Calculated properties

ZnTe [R-3] | HSE06 | calculated bandgap 2.6 eV [experiment: ZnTe (F-43m): band gap = 2.39 eV (2 K)]
AuGa3O6 [P21/m] | r2SCAN | calculated bandgap 0.4 eV
ErScO3 [Pnma] | HSE06 (remark: 4f levels left out) | calculated bandgap 6.4 eV
MnVO2 [R-3m] | HSE06 | calculated bandgap 2.3 eV
rhombohedral double perovskite Sr2CrOsO6 | r2SCAN | calculated bandgap 1.0 eV
Ge [I-42d] | HSE06 | calculated bandgap 0.0 eV
Cs7(CN)I6 [R3] | HSE06 | calculated bandgap 5.1 eV
FeGa3 [P42/mnm] | r2SCAN | calculated bandgap 0.6 eV
OsBeSi [Pnma] | HSE06 | calculated bandgap 1.2 eV
BeAl2O4 [Pnma] | HSE06 | calculated bandgap 8.4 eV [experiment: band gap = 9.0 eV (approximate value)]
Nb5CuB3 [P4/mbm] | r2SCAN | calculated bandgap 0.0 eV
CoScVS4 [C2] | r2SCAN+rVV10 | calculated bandgap 0.1 eV
Ag2SiO3 [Cmc21] | HSE06 | calculated bandgap 1.7 eV
MgAl2Se4 [Fd-3m] | HSE06 | calculated bandgap 2.6 eV
GaSiBO5 [P21/c] | r2SCAN+rVV10 | calculated bandgap 5.2 eV
CsClO4 [P4/nmm] | HSE06 | calculated bandgap 7.6 eV